| Crystal | Space group | Case | Theory | Remark | Result | experiment |
|---|---|---|---|---|---|---|
| orthorhombic PdSi | - | ε_biax = +0.75% in the (001) plane | PET-OMat-S (machine-learned potential) | - | cell volume per atom 15 Å³ per atom | unstrained PdSi (Pnma): volume 14.51 Å³/atom (diffraction) |
| HgZn2Sn | F-43m, no. 216 | 3 GPa | PBE+D3(BJ) | - | mean Fermi speed 11.70 10⁵ m/s | - |
| Mg2GeSiN4 | I-4, no. 82 | 5 GPa | GGA-PBEsol | - | wavenumber of the lowest-lying optical phonon at the Brillouin zone centre (negative if imaginary) 269.8 1/cm; one-third of the trace of the high-frequency dielectric tensor 4.707; static refractive index n(0) averaged over directions 2.170; birefringence (n_e − n_o) 0.085 | - |
| H4NF-I | - | - | GGA-PBE | - | cell volume per atom 10 Å³ per atom | volume 10.17 Å³/atom (diffraction) |
| IrPd2NiGe2 | P-4m2 | +2.4% uniaxial strain along [100] | MACE-MPA-0 (machine-learned potential) | - | E_strain 1.525 meV/atom; axial stress under uniaxial loading (tensile positive) 1.402 GPa | - |
| Ru2Rh3CoAl6 | Pmmm, no. 47 | uniaxially strained by -3% along [001] | GGA-PBEsol | - | D(E) averaged from about 0.4 eV below to about 0.4 eV above E_F 0.341 states/eV per atom | - |
| zinc-blende MgS | - | - | GGA-PBE | - | arithmetic mean of the Voigt and Reuss shear moduli 19.77 GPa; VRH-averaged elastic modulus E 53.04 GPa; stiffness matrix element C11 70.02 GPa; stiffness matrix element C12 48.41 GPa; stiffness matrix element C44 29.62 GPa | - |
| Ga4TeSeS2 | - | ultrathin sheet | HSE06@PBE | - | calculated minimum vertical band gap 2.296 eV | - |
| CoPtAl2 | Fm-3m | - | r²SCAN | - | cell volume per atom 13 Å³ per atom | - |
| Lu2Zr2O7 pyrochlore | - | - | r2SCAN0 | - | calculated minimum vertical band gap 4.974 eV | - |
| WMoS4 | P-6m2, no. 187 | - | GFN1-xTB (tight binding) | doubtful: it relaxed to a cell whose proportions differ from the given one's by over 8% | bulk modulus B 59 GPa | - |
| Re2MoS5Se | - | ultrathin sheet | GGA-PBE | - | formation energy per atom -0.5 eV/atom | - |
| CaMnSO2 | P4/mmm, no. 123 | 4 GPa | DFT-LDA | - | relative volume change -2.679 % | - |
| W4S3Se5 | P3m1 | P3m1 order with 15% unlike pairs | GFN1-xTB (tight binding) | - | energy difference ΔE with respect to the P3m1 arrangement having 30% dissimilar-atom pairs 8.153 meV/atom | - |
| NbOBrI | - | sheet, +1.5% biaxial strain in its plane | HSE06@PBE | - | calculated bandgap energy 1.9 eV | - |
| WRe | Cmmm, no. 65 | - | r²SCAN | without LO-TO splitting | highest Γ-point phonon frequency 198 1/cm | - |
| Cr2WMoN4 | P3m1, no. 156 | +2.4% (0001) biaxial strain, out-of-plane dimension fixed | GGA-PBEsol | - | D(E) averaged from about 0.4 eV below to about 0.4 eV above E_F 0.647 states/eV per atom | - |
| InGaSb2 | P3m1, no. 156 | - | SevenNet-0 (machine-learned potential) | - | wavenumber of the lowest-lying optical phonon at the Brillouin zone centre (negative if imaginary) 41.33 1/cm | - |
| Ga3AlB2N6 | Cm, no. 8 | 2.5 GPa | rSCAN | - | calculated bandgap energy 3.3 eV | - |
| MnFeCo | I4mm, no. 107 | uniaxially strained by -2% along [110] | GGA-PBEsol | doubtful | D(E) averaged from about 0.2 eV below to about 0.2 eV above E_F 1.376 states/eV per atom; mean Fermi speed 2.780 10⁵ m/s; spin polarization around the Fermi energy -22.66 %; highest spin magnetic moment among all atomic sites 1.451 μB; E_strain 2.777 meV/atom; axial stress under uniaxial loading (tensile positive) -4.497 GPa | - |
| half-Heusler MgCuSb | F-43m, no. 216 | - | GGA-PBEsol | without LO-TO splitting | highest Γ-point phonon frequency 217 1/cm | - |
| HfZr2TiO8 | C222, no. 21 | uniaxially strained by +0.8% along [001] | r²SCAN | - | E_strain 0.358 meV/atom; axial stress under uniaxial loading (tensile positive) 1.069 GPa | - |
| RbLiSO4 | P6_3, no. 173 | - | PBEsol+D3 | doubtful | hole eff. mass (directional harmonic avg.) 3.550 mₑ | - |
| TiS2 | P-3m1, no. 164 | - | PBE+D3(BJ) | - | formation energy per atom -1.4 eV/atom | formation enthalpy -1.406 eV/atom (hexagonal, 298 K) |
| β-Si3N4 | - | ε_biax = +2.4% in the (0001) plane | DFT-LDA | - | cell volume per atom 11 Å³ per atom | unstrained Si3N4 (P63/m): volume 10.39 Å³/atom (150 K, diffraction) |
| AlGa2N3 | Cmc2_1, no. 36 | uniaxially strained by +1.2% along [010] | GGA-PBEsol | - | ε_s 10 | - |
| MnSb | P6_3/mmc, no. 194 | - | PET-OMat-S (machine-learned potential) | - | cell volume per atom 20 Å³ per atom | volume 21.42 Å³/atom (diffraction) |
| CdSb-type ZnAs | - | uniaxially strained by +2.4% along [010], zero transverse strain | GGA-PBE | doubtful: the k-points may have missed a band edge, or a crossing of bands | calculated bandgap energy 0.3 eV | unstrained ZnAs (Pbca): band gap 0.9 eV (diffuse reflectance) |
| Hf2ZrTiS8 | Pmm2 | at 4.5 GPa | HSE03 | - | calculated bandgap energy 1.0 eV | - |
| Ti2SiGe | Pmmm, no. 47 | - | GGA-PBEsol | doubtful | electronic density of states at the Fermi level N(E_F) 0.526 states/eV per atom | - |
| Pb2ZrNbO6 | P4/mmm | at 9 GPa | LAK | - | electronic density of states at the Fermi level N(E_F) 0.395 states/eV per atom | - |
| SnGeSeTe | P4mm | +3% uniaxial strain along [100], other dimensions held | SevenNet-l3i5 (machine-learned potential) | - | E_strain 2.255 meV/atom; axial stress under uniaxial loading (tensile positive) 0.771 GPa | - |